Calculations on C9H19O4PSi (space group P2_1) with r²SCAN+rVV10 yield an electric field gradient (EFG) V_zz at silicon nuclei of 3.36 ×10²¹ V/m², an EFG asymmetry parameter η at the Si site of 0.14, an electric field gradient (EFG) V_zz at phosphorus nuclei of -5.47 ×10²¹ V/m² and an EFG asymmetry parameter η at the P site of 0.68.
Calculations on CsLaSnI6 (space group P312) with r²SCAN + SOC yield a SOC-induced valence-band spin splitting of 56 meV and a conduction-band spin splitting of 57 meV.
Calculations on MgHfZr2 (space group R-3m) with r2SCAN yield a heat of formation of 0.06 eV/atom.
With r2SCAN, we obtain for Ca6AuIn5 (space group Cmmm) a ρλ along the worst axis of 16.5 ×10⁻¹⁶ Ω m².
With r²SCAN+rVV10, we obtain for Ag4Sn2Se5 (space group R-3m) a Se 4p-band center vs. E_F (occupied states) of -3.09 eV.
With r2SCAN, we obtain for Cu3OF5 (space group Pc) an energy above the convex hull of 73 meV per atom, a cohesive energy E_c of 3.65 eV/atom and a calculated density of 5.14 g/cc.
With r2SCAN, we obtain for SrMgSn3 (space group I-4m2) a G of 4.8 GPa, a Young modulus of 13.9 GPa, a Poisson ratio of 0.44, a calculated density of 5.22 g/cc, an inverse volume compressibility of 37.7 GPa and a universal anisotropy index A^U of 2.6.
With r²SCAN+rVV10, we obtain for Ba4TeS3 (space group Cmmm) an electron effective mass for density of states calculations of 0.88 m0, a N_c at 300 K of 2.1e+19 cm^-3, a spacing of the two lowest CBs of 0.01 eV, a hole effective mass m_h* of 0.74 m0, a hole density-of-states effective mass of 0.97 m0 and an effective density of states in the valence band at 300 K of 2.4e+19 cm^-3.
Calculations on NiZn4 (space group I4/m) with r2SCAN yield a Zn quadrupolar coupling magnitude of 8.00 MHz and a highest NQR transition frequency for Zn of 2.14 MHz.
Calculations on C20H20Cl2N4PtS4 (space group P-1) with r²SCAN+rVV10 yield a stiffness matrix element C44 of 6.4 GPa, a stiffness matrix element C55 of 1.5 GPa, a stiffness matrix element C66 of 5.8 GPa, a stiffness matrix element C14 of 1.5 GPa, a stiffness matrix element C15 of -1.3 GPa and a stiffness matrix element C16 of 3.3 GPa.
With r2SCAN, we obtain for Mo2Ga3Al4 (space group C2/m) an ε_2 at 0.5 eV excluding the intraband (Drude) term of 18, an ε_2 at 0.75 eV excluding the intraband (Drude) term of 17, an ε_2 at 1 eV excluding the intraband (Drude) term of 18, an ε_2 at 1.25 eV excluding the intraband (Drude) term of 19, an ε_2 at 1.5 eV excluding the intraband (Drude) term of 23 and an ε_2 at 2 eV excluding the intraband (Drude) term of 18.
Calculations on La8Sn3Sb3 (space group C2) with r²SCAN+rVV10 yield a K_0 of 53 GPa.
With r2SCAN, we obtain for Y2MoCoSi2C (space group Cm) a volume-normalised absorption cross-section of a small spherical particle in water over 400–700 nm of 14 μm²/μm³ and a volume-normalised absorption cross-section of a small spherical particle in water over 700–1350 nm of 5.2 μm²/μm³.
Calculations on Co4RuAl5 (space group P4/mmm) with r2SCAN yield a volume of 11.8 Å3/atom.
Calculations on CuMg2GaSe4 (space group I-42m) with r2SCAN yield an avg. Bader vol. (Cu) of 16.2 Å^3, an avg. Bader vol. (Mg) of 6.8 Å^3, an avg. Bader vol. (Ga) of 14.8 Å^3 and an avg. Bader vol. (Se) of 36.9 Å^3.
Calculations on NaBeInCl4 (space group P2_1/m) with r²SCAN+rVV10 shifted to the HSE06 gap yield a direct optical absorption onset E_onset at 1 μm⁻¹ of 4.86 eV, a calculated onset energy in excess of the band gap E_g of 0.35 eV, a direct optical absorption onset E_onset at 10 μm⁻¹ of 4.94 eV, a direct absorption coefficient at 589 nm of 0.00 per μm and an ideal solar cell efficiency for a 0.5 μm thick absorber with direct absorption only of 0.0 %.
Calculations on KCdZn2(BO3)2F (space group P-31c) with r2SCAN yield an avg. Bader vol. (K) of 19.7 Å^3, an avg. Bader vol. (Cd) of 13.9 Å^3, an avg. Bader vol. (Zn) of 10.5 Å^3, an avg. Bader vol. (B) of 1.7 Å^3, an avg. Bader vol. (O) of 14.8 Å^3 and an avg. Bader vol. (F) of 16.0 Å^3.
Calculations on SrY4Se6 (space group Cmcm) with r²SCAN+rVV10 yield a d_NN(Y–Se) of 2.77 Å and a d_NN(Sr–Se) of 3.03 Å.
Calculations on Pb4SnSe5 (space group R-3m) with HSE06 yield a calculated band gap of 0.47 eV.
With HSE06, we obtain for Tl4CePu3S8 (space group R-3m) a calculated band gap of 2.36 eV.
Calculations on Nb3VMo4 (space group Pmmm) with r2SCAN yield a volume-normalised absorption cross-section of a small spherical particle in water over 400–700 nm of 11 μm²/μm³ and a volume-normalised absorption cross-section of a small spherical particle in water over 700–1350 nm of 3.8 μm²/μm³.
Calculations on La2Mg3Pd2 (space group C2/m) with r2SCAN yield a stiffness matrix element C11 of 99.4 GPa, a stiffness matrix element C12 of 51.5 GPa, a stiffness matrix element C13 of 36.5 GPa, a stiffness matrix element C22 of 79.3 GPa, a stiffness matrix element C23 of 51.8 GPa and a stiffness matrix element C33 of 76.1 GPa.
With r2SCAN, we obtain for Ca2Pd2Sn3 (space group C2/m) a d_NN(Pd–Sn) of 2.72 Å and a d_NN(Ca–Pd) of 3.05 Å.
With r²SCAN+rVV10, we obtain for Hg2RuBr8 (space group P-1) an abs(m_spin) on Ru (SOC) of 1.27 Bohr magnetons.
Calculations on PrAsTe (space group Pnma) with r²SCAN+rVV10 yield a G of 42.4 GPa, a Young modulus of 105 GPa, a Poisson ratio of 0.24, a calculated density of 6.89 g/cc, an inverse volume compressibility of 66.9 GPa and a universal anisotropy index A^U of 0.31.
Calculations on CrV2Se6 (space group C2/m) with r²SCAN+rVV10 yield a ρλ along the worst axis of 699 ×10⁻¹⁶ Ω m².
Calculations on MoBr2Cl2 (space group C2/m) with r²SCAN+U+rVV10 yield a magnetic moment per atom of 0.00 μ_B/atom.
With r2SCAN, we obtain for Y2MgRh4Ge3 (space group P-4m2) a wavelength at the reflectance minimum of 600 nm and a reflectance R(λ_dip) of 48 %.
With r²SCAN+rVV10, we obtain for CsSm2CuSe4 (space group Cmcm) a volume of 27.9 Å3/atom. When CsSm2CuSe4 (Cmcm) is measured, the volume is 27.88 Å³/atom (diffraction).
With r2SCAN, we obtain for CaFeNiAs2 (space group I-4m2) an arsenic 4p occupation number per atom of 4.1 and an As 4p-band center vs. E_F (occupied states) of -4.07 eV.
Calculations on Cr2ZrO8 (space group Pmn2_1) with r²SCAN + SOC yield a SOC-induced valence-band spin splitting of 0.00 meV and a conduction-band spin splitting of 13 meV.
Calculations on MgFePd4Ga2 (space group P4/mmm) with r2SCAN yield an avg. Bader vol. (Mg) of 5.2 Å^3, an avg. Bader vol. (Fe) of 10.8 Å^3, an avg. Bader vol. (Pd) of 18.5 Å^3 and an avg. Bader vol. (Ga) of 13.1 Å^3.